First-principles data

HSE06 hybrid DFT gives the (010) face of As3 Ga5 P1 Sb1 (space group Cm) (4.0 Å thick film) a calculated smallest direct gap of 2.328 eV. r2SCAN meta-GGA predicts that the (100) surface of Ge4Si (space group C2/m) (17.2 Å film, hydrogen-capped) has a calculated smallest direct gap of 1.139 eV. When Si0.2Ge0.8 (hexagonal (lonsdaleite, 2H) random alloy, P63/mmc) is measured, the band gap is 0.57 eV (nanostructure, 4 K, photoluminescence). HSE06+D3(BJ) gives Bi1 Br1 Po1 (space group P3m1) a calculated smallest direct gap of 1.179 eV and a mh* (harmonic average over directions) of 0.816 m_0. HSE06 hybrid DFT gives the (010) face of As1 Sb1 Sn1 Zn1 (space group Cc) (12.9 Å thick film) a calculated smallest direct gap of 1.092 eV. r2SCAN meta-GGA predicts that the (100) face of Mg1 O4 Se1 (space group I-4) (5.4 Å thick film) has a calculated smallest direct gap of 4.704 eV. HSE06 hybrid DFT gives Ag1 Al1 S2 (space group R-3m) a calculated smallest direct gap of 3.170 eV. As measured, Ag1 Al1 S2 (I-42d) has a band gap of 3.13 eV (single crystal, room-temperature gap). HISS+SOC predicts that Bi1 K3 O4 (space group P-1) has a calculated smallest direct gap of 3.651 eV. HSE06 hybrid DFT gives Bi1 Ge1 Sc1 Te4 (space group R3m) a calculated smallest direct gap of 1.105 eV and a mh* (harmonic average over directions) of 0.206 m_0. rev-vdW-DF2 gives a sheet of W2S3Te (space group P2/m) (3 layers) a calculated smallest direct gap of 1.338 eV. GGA-PBEsol predicts that the (11-20) face of Ca1 O3 Zr1 (space group R3c) (5.6 Å thick film) has a calculated smallest direct gap of 3.552 eV. HSE06 hybrid DFT gives La1 O6 Sb1 Zr1 (space group P312) a calculated smallest direct gap of 5.146 eV. GGA-PBEsol predicts that a (100) film of BaCdBiF (about 9 Å thick (on the ordered crystal's own axes), with P for the outermost Bi) has a calculated smallest direct gap of 0.477 eV.